Task: estimate the DFT-PBEsol result for SnPd<sub>2</sub>Zr (P6<sub>3</sub>/mmc).
Answer: volume per atom 18.2 Å3/atom

Q: What does DFT-r2SCAN give for ordered Cu<sub>2</sub>ZnSnSe<sub>0.5</sub>S<sub>3.5</sub> (Pm)?
A: The volume per atom is 20.2 Å3/atom.

Task: estimate the DFT-r2SCAN result for TaCaBa<sub>2</sub>S<sub>6</sub> (C2/m).
Answer: volume per atom 25.9 Å3/atom

Task: estimate the r2SCAN+rVV10+SOC result for HgAsP (P3m1).
Answer: volume per atom 24.8 Å3/atom

Q: What does DFT (LDA) give for InTiHf<sub>3</sub> (Imm2) (+2% uniaxial strain along [100])?
A: The volume per atom is 19.8 Å3/atom.

Task: estimate the DFT-r2SCAN result for ordered Cd<sub>0.5</sub>Zn<sub>0.5</sub>S (P6<sub>3</sub>mc).
Answer: volume per atom 22.4 Å3/atom

Experiment gives Hf3N4 (I-43d) a volume of 10.75 Å³/atom (diffraction).
Q: What does PET-OMAD-S (machine-learned potential) give for hafnium(IV) nitride (R-3m)?
A: The volume per atom is 11.8 Å3/atom.

Task: estimate the PBE0 result for Ba2CrSbO6 (Fm-3m).
Answer: volume per atom 13.0 Å3/atom

Q: What does PET-MAD-S 1.6 (machine-learned potential) give for HfCaF<sub>6</sub> (C2/m)?
A: The volume per atom is 19.2 Å3/atom.

Task: estimate the MACE-MPA-0 (machine-learned potential) result for KMgRhH6 (F-43m).
Answer: volume per atom 10.6 Å3/atom

In experiments on unstrained ScK2CsP2O8 (P-3m1), the volume is 14.72 Å³/atom (293 K, diffraction).
Q: What does vdW-DF2 give for ScK<sub>2</sub>CsP<sub>2</sub>O<sub>8</sub> (P-3m1) (+2.4% uniaxial strain along [11-20])?
A: The volume per atom is 15.6 Å3/atom.

Task: estimate the DFT-PBEsol result for CsFrBr<sub>2</sub>Cl<sub>2</sub> (P-1).
Answer: volume per atom 41.0 Å3/atom

Task: estimate the WC result for PtAu5 (C2/m) (at 12 GPa).
Answer: volume per atom 16.1 Å3/atom

Task: estimate the DFT-HSE06 result for InB<sub>2</sub>N<sub>3</sub> (P3m1).
Answer: volume per atom 8.7 Å3/atom

Task: estimate the SevenNet-0+D3(BJ) (machine-learned potential) result for ScSr<sub>2</sub>SbO<sub>6</sub> (R-3).
Answer: volume per atom 13.2 Å3/atom

Task: estimate the optB88-vdW result for Al<sub>2</sub>InBN<sub>4</sub> (P-42m).
Answer: volume per atom 10.4 Å3/atom

Q: What does PET-OMat-S (machine-learned potential) give for NiRuLaCa (Amm2)?
A: The volume per atom is 23.5 Å3/atom.

Q: What does rev-vdW-DF2 give for ScMg<sub>3</sub> (P6<sub>3</sub>/mmc) (remark: doubtful: the cell isn't fully relaxed)?
A: The volume per atom is 23.1 Å3/atom.

Q: What does r2SCAN+D4 give for InGa2AlAs4 (Amm2)?
A: The volume per atom is 23.9 Å3/atom.

Task: estimate the DFT-PBEsol result for ScNaSe<sub>2</sub> (I-42d).
Answer: volume per atom 28.7 Å3/atom

Task: estimate the SevenNet-0 (machine-learned potential) result for AlGa<sub>3</sub>PN<sub>3</sub> (Pm) (+0.8% uniaxial strain along [100]).
Answer: volume per atom 13.5 Å3/atom

Q: What does rVV10 give for SnPtTe<sub>3</sub>S (P3m1)?
A: The volume per atom is 27.0 Å3/atom.

Q: What does r2SCAN+D3(BJ)-ATM give for ZrCa<sub>6</sub>Se<sub>8</sub> (Fm-3m)?
A: The volume per atom is 26.8 Å3/atom.

Q: What does DFT-PBEsol give for HfTiSi (Ima2)?
A: The volume per atom is 16.7 Å3/atom.